First-principles data

tetragonal Al$_{3}$Cr$_{4}$Hf (space group P4/mmm, No. 123)
functional: MACE-MPA-0 (machine-learned potential)
cell volume per atom: 14.9 A^3/atom

orthorhombic Al$_{6}$NbTi (space group Cmme, No. 67)
functional: MACE-MPA-0 (machine-learned potential)
cell volume per atom: 15.5 A^3/atom

SnGe4S2Te3 (space group Cm)
functional: SevenNet-l3i5 (machine-learned potential)
cell volume per atom: 26.6 A^3/atom

SiO2 (space group I4/m)
functional: PET-OMAD-S (machine-learned potential)
cell volume per atom: 9.5 A^3/atom
measured: SiO2 (P3221): volume = 12.56 Å³/atom (298 K, diffraction)

orthorhombic SnPb$_{2}$S$_{3}$ (space group Pmmn, No. 59), -0.5% (001) biaxial strain
functional: rMS-RPBEl
cell volume per atom: 26.9 A^3/atom

rhombohedral In$_{2}$Al$_{5}$As$_{6}$Bi (space group R3m, No. 160)
functional: PBEsol
cell volume per atom: 25.4 A^3/atom

NbMo3S7Se (space group Cm)
functional: rVV10
cell volume per atom: 19.2 A^3/atom

monoclinic Pd$_{3}$HfSi$_{4}$ (space group Pm, No. 6)
functional: PET-OMat-S (machine-learned potential)
cell volume per atom: 16.3 A^3/atom

Co6Fe3Al2In (space group Immm)
functional: PBEsol
cell volume per atom: 11.7 A^3/atom

rhombohedral NiCo$_{3}$Pt (space group R3m, No. 160), +0.75% uniaxial strain parallel to [010]
functional: HSE06
cell volume per atom: 12.8 A^3/atom

TaV5Nb (space group P-1), at 10 GPa
functional: PET-OMat-S (machine-learned potential)
cell volume per atom: 14.2 A^3/atom

Fe13Ge3 (space group Pm-3m), -0.75% biaxial strain in the (001) plane
functional: PBEsol
cell volume per atom: 11.1 A^3/atom

rhombohedral ordered In$_{0.2}$Ga$_{0.2}$Al$_{0.6}$P (space group R3m, No. 160)
functional: r²SCAN
cell volume per atom: 21.4 A^3/atom

triclinic GaInZnSe$_{3}$Te (space group P1, No. 1), -1.2% uniaxial strain parallel to [100]
functional: PET-OMAD-S (machine-learned potential)
cell volume per atom: 26.7 A^3/atom

CoIrAg14 (space group Cmmm)
functional: PBEsol
cell volume per atom: 16.1 A^3/atom

tetragonal Bi$_{2}$SnGa$_{9}$ (space group P4/mmm, No. 123)
functional: PBEsol
cell volume per atom: 21.4 A^3/atom

Heusler TiPd2Al (space group Fm-3m)
functional: EAM (force field)
cell volume per atom: 16.6 A^3/atom

rhombohedral ordered In$_{1.5}$Al$_{0.5}$O$_{3}$ (space group R3, No. 146), at 9 GPa
functional: CHGNet 0.3.0 (machine-learned potential)
cell volume per atom: 11.3 A^3/atom

V7Ru (space group Im-3m)
functional: LDA
cell volume per atom: 12.6 A^3/atom

tetragonal Zn$_{3}$Ni$_{2}$Ta (space group P4/mmm, No. 123)
functional: r2SCAN+rVV10
cell volume per atom: 12.8 A^3/atom

tetragonal Bi$_{2}$CuAgO$_{2}$S$_{2}$ (space group P-4m2, No. 115)
functional: r2SCAN+D3(BJ)
cell volume per atom: 16.7 A^3/atom

hexagonal CuSc$_{6}$TeSe (space group P-62c, No. 190)
functional: r²SCAN
cell volume per atom: 20.9 A^3/atom

tetragonal Mo$_{3}$GeSi$_{5}$ (space group I4mm, No. 107)
functional: optPBE-vdW
cell volume per atom: 14.1 A^3/atom

rhombohedral ordered Cd$_{0.5}$Zn$_{2.5}$Ga$_{2}$ (space group R-3m, No. 166)
functional: PBEsol
cell volume per atom: 16.3 A^3/atom